Within r2SCAN+rVV10, LaCdAs2 (space group P21/m, No. 11) is found to have an atomic volume of 24 A^3/atom.
LiLa2OsO6 (space group R-3, No. 148) was studied in DFT-r2SCAN, where its atomic volume equals 12 A^3/atom.
Within r2SCAN+rVV10, K2HfCd3As4 (space group C222, No. 21) is found to have an atomic volume of 27 A^3/atom.
Th2AsON (space group P3m1, No. 156) was studied in r2SCANh, where its atomic volume equals 20 A^3/atom.
La3Mn2Al3O12 (space group R3, No. 146) was studied in DFT-r2SCAN, where its atomic volume equals 11 A^3/atom.
Within r2SCAN+rVV10, ZrSnF6 (space group P2/c, No. 13) is found to have an atomic volume of 13 A^3/atom. In the lab, ZrSnF6 (P2/c) shows a volume of 13.83 Å³/atom (295 K, diffraction).
Ca6PtSn3 (space group Immm, No. 71) was studied in DFT-r2SCAN, where its atomic volume equals 30 A^3/atom.
K3MoS3 (space group P-62m, No. 189) was studied in r2SCAN+rVV10, where its atomic volume equals 28 A^3/atom.
Ag3AsS4 (space group Pmn21, No. 31) was studied in DFT-PBE, where its atomic volume equals 23 A^3/atom. Experimentally, Ag3AsS4 (Pmn21) has a volume of 22.33 Å³/atom (diffraction).
Within r2SCAN+rVV10, TlSbO3 (space group Pbcm) is found to have an atomic volume of 17 A^3/atom. In the lab, TlSbO3 (P6322) shows a volume of 17.40 Å³/atom (diffraction).
Within DFT-r2SCAN, GdMg4Pd4Ag (space group P4/m, No. 83) is found to have an atomic volume of 18 A^3/atom.
Pa2NiP2 (space group P63/mmc, No. 194) was studied in DFT-r2SCAN, where its atomic volume equals 19 A^3/atom.
Within r2SCAN+rVV10, Sb2AsSe2 (space group C2/m, No. 12) is found to have an atomic volume of 27 A^3/atom.
Li2NbVO4 (space group P63/mmc, No. 194) was studied in DFT-r2SCAN, where its atomic volume equals 9 A^3/atom.
Al2VO3(OH)3 (space group Pnma) was studied in r2SCAN+U+rVV10, where its atomic volume equals 8 A^3/atom.
Within DFT-r2SCAN, RbBrCl2 (space group R-3m) is found to have an atomic volume of 31 A^3/atom.